Simulation summary

| formula | symmetry | method | result | experiment |
|---|---|---|---|---|
| cubic perovskite RuBaO3 | #221 | DFT-r2SCAN | magnetic moment per atom 0.44 μB/atom | saturation moment per atom 0.16 μB (3C cubic perovskite) |
| V2Fe4CdO12 | #194 | r²SCAN+U | compression modulus 141 GPa | - |
| Cu4OI2 | #121 | r²SCAN+rVV10 | formation enthalpy -0.30 eV atom⁻¹ | - |
| VN2O7 | #2 | r²SCAN+U+rVV10 | mass per unit volume 2.15 g cm⁻³; decomposition energy (negative if stable) 33 meV/atom | - |